Computed values

Within hybrid DFT (HSE06), Be1 S5 Zn4 in I-4m2 is found to have a formation energy per atom of -0.99 eV/atom.

S1 Se1 W1 in P-6m2 was studied in hybrid DFT (HSE06), where its computed band-gap energy equals 1.18 eV. Measurements on S1 Se1 W1 (P3m1) find an optical gap of 1.9 eV (film, 1 layer, 0 K, photoluminescence).

Within DFT (r2SCAN), B1 Ni1 V1 in Pnma is found to have a calculated density of 7.09 g cm⁻³, an energy above the lowest-energy combination of other phases of 37 meV atom⁻¹, a crystal binding energy relative to isolated atoms of 5.75 eV/atom and an electronic DOS g(EF) of 0.19 per eV per atom.

O2 Si1 in I-42d was studied in DFT (r2SCAN), where its maximum electromechanical coupling coefficient k_t² equals 0.7 %, its maximum longitudinal piezoelectric coefficient d33 equals 2.3 pC/N, its highest longitudinal piezoelectric stress constant equals 0.13 C m⁻², its max. clamped-film piezoelectric constant e31,f equals 0.21 C m⁻², its maximum longitudinal piezoelectric voltage coefficient equals 68.6 mV m/N and its (e31,f²/ε)_max equals 1.2 GPa.

Within r2SCAN+rVV10, Bi1 Na1 Se2 in P41212 is found to have an average volume per atom of 26.4 Å^3/atom.

Cs6 Pd1 Rb2 in Fm-3m was studied in r2SCAN+rVV10, where its Drude plasma frequency for E ∥ a equals 1.69 eV, its b-axis plasma energy ħω_p equals 1.69 eV, its ħω_p,c equals 1.69 eV and its free-carrier plasma frequency along the direction where it is highest equals 1.69 eV.

Cl3 O3 Ta2 in Cmmm (gap: HSE06, wavelength: 605, thickness: 500) was studied in r2SCAN with independent particles and HSE06's gap, at long wavelengths, where its long-wavelength refractive index (IPA) equals 1.94 and its long-wavelength birefringence in the independent-particle approximation equals 0.204.

Mg4CdSe5 in P3m1 was studied in r2SCAN+rVV10, where its K0 equals 51 GPa.

Within r2SCAN, for the best-conducting or the mean polarisation, Ca1 O2 Sc1 in Fd-3m is found to have a ħω_p of the lowest plasmon (most conductive polarisation or polarisation average) of 2.80 eV.

Be1 Pt2 S3 in I-4m2 was studied in G0W0 from r2SCAN (with r2SCAN's spin-orbit coupling added), where its computed smallest direct gap from G0W0 with spin-orbit coupling equals 1.97 eV and its computed Eg,dir − Eg (G0W0+SOC) equals 0.29 eV.

Within r2SCAN+U, Ge1 Ni3 O5 in C2/m is found to have a calculated density of 6.04 g cm⁻³.

S2 Sn1 Zn1 in P63mc was studied in r2SCANh, where its optical dielectric constant equals 7.40, its lowest zone-centre optical mode frequency equals 36 1/cm and its highest Γ-point phonon frequency including LO–TO splitting equals 345 1/cm.

triclinic CoV2O6 was studied in Boltzmann equation in r2SCAN+U, where its relative contribution of phonon coherences to the lattice thermal conductivity at 300 K (BTE, r2SCAN+U) equals 12.23 % and its mean phonon Γ/ω (r2SCAN+U, 300 K) equals 1.9 %.

Nb4 O24 Sr7 Zr4 in R3 was studied in PBEsol, from the Fermi surface, where its ⟨ħω_p⟩ equals 2.40 eV.

Within linear response in PBEsol, tetragonal Mo5Si3 is found to have an electron-phonon mass enhancement parameter λ of 0.50.

Within DFT (r2SCAN), Re1 Si4 V11 in P-4m2 is found to have a K0 of 219 GPa.

Sc3CoGa11 in P4/mmm was studied in DFT (r2SCAN), where its net spin moment equals 0.00 μB per atom.

cubic Li2S was studied in G0W0 from r2SCAN, where its computed smallest direct gap from G0W0 with spin-orbit coupling equals 6.45 eV and its computed Eg,dir − Eg (G0W0+SOC) equals 0.93 eV.

Sc4Os6AlSi in P-3m1 was studied in DFT (r2SCAN) (remark: the magnetic order is undecided), where its net spin moment equals 0.21 μB per atom.

Within Boltzmann equation in PET-MAD, on a structure that the potential relaxed and DFT didn't, with Mg's mass set to 54.9, Mg1 S1 in P42/mnm (temperature: 300, mass of: Mg, mass: 54.9) is found to have a wave-like tunneling fraction of κL at 300 K from the Boltzmann transport equation with a machine learning potential and one element's atomic mass altered of 0.77 %, a Γ_4ph/Γ_total of heat-carrying modes (300 K, MLIP-based BTE, modified mass for one element) of 9.9 %, a Λ50 at 300 K (phonon BTE, MLIP, mass of one element changed) of 71.3 nm, a κ_lat(300 K) along the a axis from the BTE with MLIP force constants and mass substitution on one element of 13.68 W/(m K), a MLIP-based phonon thermal conductivity in the b direction at 300 K from Boltzmann transport theory with one element's mass artificially altered of 13.68 W/(m K) and a lattice thermal conductivity along the c axis at 300 K (BTE, machine-learning potential) with the atomic mass of one element changed of 18.25 W/(m K).

A (10-12)-oriented surface of Mo2 Ta1 in P-3m1 was studied in DFT (r2SCAN), where its work function φ equals 3.99 eV.

TiTe3 in P21/m was studied in vdW-DF3-opt2, where its formation energy per atom equals -0.51 eV/atom.

As1 Br1 Zn2 in I-42d was studied in r2SCAN+rVV10, where its average volume per atom equals 24.4 Å^3/atom.

Within DFT (r2SCAN), As4 Ga5 S5 Sb1 Zn5 in Pmm2 is found to have a computed band-gap energy of 0.50 eV.

Within hybrid DFT (HSE06), Bi2 O5 Ti1 in Cmc21 (carriers: electrons) is found to have a smallest HSE06 direct gap between the first and second conduction bands near the band edge (up to 5 eV) of 0.63 eV.

Within DFT (r2SCAN), O6 Ra1 Rb1 W1 Y1 in F-43m is found to have a K0 of 144 GPa.

Within HSEsol, Cs2 I4 O11 in P21 is found to have a net spin moment of 0.00 μB per atom.

Within DFT (r2SCAN), a (10-14)-oriented surface of N2 Nb1 Ti1 in R-3m is found to have a work function φ of 2.87 eV.

Within r2SCAN+rVV10, ordered Ba0.2Ca0.8Se in R-3m is found to have a modulus of rigidity of 33 GPa and a Young's modulus E of 81 GPa.

B8 Cd1 Ti5 in P-6m2 was studied in DFT (r2SCAN), where its room-temperature resistivity equals 13.2 μΩ·cm.

Li6Al2Si in P-3m1 was studied in DFT (r2SCAN), where its formation energy per atom equals -0.22 eV/atom.

La1 Pt1 Rh3 Sb1 Te3 Y3 in P63mc was studied in Boltzmann equation in r2SCAN+rVV10 (remark: without scattering by electrons; metallic, and in good metals electrons carry most of the heat; the lattice part leaves out scattering by electrons, so may be too high), where its anisotropy factor κ_lat(max)/κ_lat(min) at T = 300 K from the BTE with the r2SCAN meta-GGA equals 1.94, its worst-direction phonon thermal conductivity kph at 300 K (Boltzmann transport, r2SCAN) equals 1.34 W/(m K) and its directionally averaged lattice thermal conductivity κL at 300 K from the r2SCAN phonon BTE equals 2.18 W/(m K).